| Compound | Space group | Case | Theory | Remark | Mean atomic volume [Å³/atom] | experiment |
|---|---|---|---|---|---|---|
| alpha-cristobalite GeO2 | - | - | PET-OMAD-S (machine-learned potential) | - | 14.8 | GeO2 (P42/mnm): volume 9.22 Å³/atom (diffraction) |
| orthorhombic Si2GeP4 | #74 | - | WC | - | 17.9 | - |
| tetragonal Mg2SSe | #122 | - | TPSS | - | 24.8 | - |
| trigonal InMnGaF6 | #149 | - | DFT-r2SCAN | - | 16.5 | - |
| Ti3Cu4 | I4/mmm | -2% biaxial strain in the (001) plane | DFT-r2SCAN | - | 13.5 | unstrained Ti3Cu4 (I4/mmm): volume 13.86 Å³/atom (diffraction) |
| triclinic IBrCl2 | #2 | - | r²SCAN+D4 | - | 32.0 | - |
| Ta2CoRu5 | I4/mmm | at 6 GPa | MACE-MPA-0 (machine-learned potential) | - | 14.2 | - |
| SrLuAuS3 | Cmcm | - | r²SCAN+SOC | - | 22.2 | - |
| tetragonal Ni2CuGa | #123 | - | DFT-r2SCAN | - | 11.3 | - |
| monoclinic BaSrCd2F8 | #8 | - | DFT-r2SCAN | - | 16.5 | - |
| rhombohedral IrNiSi4 | #166 | - | DFT-HSE06 | - | 14.1 | - |
| orthorhombic MgScMoO4 | #74 | - | SevenNet-0 (machine-learned potential) | doubtful: it relaxed to a cell whose proportions differ from the given one's by over 8% | 12.4 | - |
| hexagonal MgRhGa | #189 | - | DFT-PBEsol | - | 16.0 | - |
| trigonal MgYAu2Cd2 | #164 | - | AM05 | - | 20.6 | - |
| rhombohedral BaNi3 | #166 | ε_[0001] = -2%, uniaxial | DFT-r2SCAN | - | 18.9 | - |
| hexagonal YPtAl | #189 | - | HSEsol | - | 19.2 | - |
| tetragonal TaFeIr2 | #119 | - | DFT-PBEsol | not the ground state | 13.9 | - |
| rhombohedral CsLaS2 | #160 | - | DFT-r2SCAN | - | 33.0 | - |
| zinc-blende AlN | - | ε_[110] = -2%, uniaxial | r²SCAN+rVV10 | - | 10.3 | unstrained AlN (P63mc): volume 10.43 Å³/atom (diffraction) |
| rhombohedral YInO3 | #161 | - | MACE-MPA-0 (machine-learned potential) | - | 14.1 | YInO3 (P63cm): volume 13.86 Å³/atom (diffraction) |
| Ba2C2Te | C2/m | - | DFT-PBEsol | - | 30.1 | - |
| Ba4Pd4Te3Se | Imm2 | +1% biaxial strain in the (010) plane | DFT-PBEsol | - | 27.6 | - |
| cubic Zn4OTe3 | #215 | (001) biaxial strain, ε = +1.5% | r²SCAN+SOC | - | 23.7 | - |
| orthorhombic TiWB | #63 | - | DFT-r2SCAN | - | 12.3 | - |